Computed values

Calculations on Cd3SSe2 (Imm2, #44) with r²SCAN+SOC yield a cell volume per atom of 27.6 Å³ per atom. With hybrid DFT (HSE06), we obtain for Ni2B (dinickel boride) (I4/mcm, #140) (+1.2% strain applied along the [001] axis) a cell volume per atom of 8.6 Å³ per atom. Measurements on unstrained Ni2B (I4/mcm) find a volume of 8.82 Å³/atom (diffraction). With PET-OMAD-S (machine-learned potential), we obtain for Pd4Au (Immm) (+0.5% biaxial strain in the (010) plane) a cell volume per atom of 15.0 Å³ per atom. Calculations on Hf2RuRh (Fm-3m, #225) with MS-PBEl yield a cell volume per atom of 16.8 Å³ per atom. Calculations on La4Hg3Zn (P4/mmm, #123) (8 GPa) with OFR2 yield a density of electronic states g(E) within roughly 0.2 eV on either side of the Fermi level of 0.897 states/eV per atom. Calculations on Rb2HgTe (Fm-3m, #225) with DFT-PBEsol yield a ΔH_f of -0.72 eV atom⁻¹. Calculations on CsRb3Tl2In2Te4 (Pm) with DFT (LDA) yield a ΔH_f of -0.59 eV atom⁻¹. Calculations on AlB2-type NbB2 (P6/mmm) (+0.8% biaxial strain in the (10-10) plane) with DFT (r2SCAN) yield a softest optical mode frequency at q = 0 (negative if unstable) of 405.7 cm^-1. Calculations on Hf2WNi (P4/mmm) with DFT-PBEsol yield a cell volume per atom of 16.8 Å³ per atom. With LDA (VWN), we obtain for TiHfSSe3 (P3m1, #156) (1 GPa) a density of electronic states g(E) within roughly 0.2 eV on either side of the Fermi level of 0.191 states/eV per atom. With PET-OMAD-S (machine-learned potential), we obtain for Ca6SnO8 (Fm-3m, #225) a cell volume per atom of 14.2 Å³ per atom. Calculations on Gd2BiO2 (I4/mmm) (-1% biaxial strain in the (001) plane) with PBEsol+SOC yield a density of electronic states g(E) within roughly 0.2 eV on either side of the Fermi level of 0.149 states/eV per atom, a maximum local spin moment of 6.723 μB and a largest magnitude of the atomic orbital moment μ_L of 0.032 μB. With r²SCAN+rVV10, we obtain for NiNbP2 (P63/mmc, #194) (in the NiMoP2 lattice) a computed energy gap of 0.00 eV. Calculations on MgLu3O (Pm-3m) (+3% biaxial strain in the (111) plane) with DFT-PBEsol yield a cell volume per atom of 21.0 Å³ per atom. Calculations on LaAu2Sn2 (P21/m, #11) with PET-OMat-S (machine-learned potential) yield a K_0 of 75 GPa. Calculations on Ta3Mo5 (P4/mmm) with DFT-PBEsol yield a softest optical mode frequency at q = 0 (negative if unstable) of 67.15 cm^-1, a phonon-limited in-plane resistivity ρ_ab at 300 K of 4.277 μΩ-cm, a c-axis resistivity due to electron-phonon scattering at 300 K of 5.759 μΩ-cm, an electron-phonon coupling constant λ of 0.230 and a conduction-electron mean free path at 300 K of 20.23 nm. Calculations on Sc2AlN3 (P-3m1, #164) with hybrid DFT (HSE06) yield a computed direct gap E_g,dir of 3.059 eV. Calculations on Li5AgIn2Al4Se12 (I-4, #82) with DFT (r2SCAN) yield a cell volume per atom of 24.5 Å³ per atom. With DFT-PBEsol, we obtain for cubic perovskite caesium magnesium chloride (Pm-3m, #221) a highest zone-center phonon frequency of the computed cell of 277.0 cm^-1. With DFT-PBEsol, we obtain for VIrGe (F-43m, #216) (remark: doubtful: the gap is so narrow that the bands may be inverted) a m_h* (harmonic average over directions) of 0.863 m₀. Calculations on SrPtAs2 (P2/m, #10) with PET-OMAD-S (machine-learned potential) yield a polycrystalline shear modulus in the Voigt-Reuss-Hill approximation of 26.69 GPa, a Hill-averaged Young's modulus of 69.97 GPa, a Poisson's ratio from the Hill-averaged bulk and shear moduli of 0.311, a polycrystalline longitudinal sound velocity of 3.540 km/s, a transverse elastic wave velocity in the polycrystal of 1.854 km/s and a Debye temperature from elastic constants of 216.7 K. Calculations on Li3BN2 (P42/mnm) with DFT (LDA) yield a cell volume per atom of 8.8 Å³ per atom. Experiment gives it a volume of 9.45 Å³/atom (diffraction). Calculations on Ga2Te5 (digallium pentatelluride) (I4/m, #87) with DFT (r2SCAN) yield a theoretical density of 5.633 g/cm^3, a mean nearest-neighbour (NN) spacing of 2.707 Å, a unit cell dimension a of 8.139 Å, a c-axis lattice parameter of 6.919 Å and a mean bond length between the Ga site and its 4 nearest neighbours of 2.652 Å. When it is measured, the density is 5.85 g/cm³ (tetragonal, single crystal, directly measured density) and a = 7.913, c = 6.848 Å (X-ray diffraction). With DFT-PBEsol, we obtain for LuRhH6 (R-3m, #166) (remark: without LO-TO splitting) a highest optical phonon frequency at Γ of 2017 cm^-1. Calculations on InGaZnO4 (R3m) (+2% uniaxial strain along [0001], other dimensions held) with PBEsol0 yield a computed direct gap E_g,dir of 3.482 eV. In the lab, unstrained InGaZnO4 (R-3m) shows a band gap of 3.27 eV (powder, optical gap). With DFT-PBEsol, we obtain for A15 V3Sn a density of electronic states g(E) within roughly 0.2 eV on either side of the Fermi level of 1.613 states/eV per atom. With B3LYP, we obtain for Ca2SnGeS4 (P2/m) a K_0 of 56 GPa. Calculations on WMo (Fd-3m, #227) with PBEsol+DMFT yield a computed energy gap of 0.00 eV. Calculations on Ag2AlGaO4 (P-3m1, #164) (1/1 superlattice) with DFT (r2SCAN) yield a cell volume per atom of 11.5 Å³ per atom. Calculations on In2GaBSb3P (Pmm2, #25) with DFT-PBEsol yield a H_V (empirical estimate) of 4.784 GPa, a polycrystalline longitudinal sound velocity of 4.262 km/s, a transverse elastic wave velocity in the polycrystal of 2.375 km/s and a Debye temperature from elastic constants of 265.4 K. With DFT-PBEsol, we obtain for NaCdClBr2 (P21/m) a softest optical mode frequency at q = 0 (negative if unstable) of 39.48 cm^-1, an average ε_∞ of 3.416 and a n_avg (long-wavelength limit, mean over directions) of 1.848. Calculations on Ta3NbN2 (P3m1, #156) with DFT (r2SCAN) yield a phonon-limited in-plane resistivity ρ_ab at 300 K of 22.92 μΩ-cm, a c-axis resistivity due to electron-phonon scattering at 300 K of 13.79 μΩ-cm, an electron-phonon coupling constant λ of 0.607 and a conduction-electron mean free path at 300 K of 5.549 nm.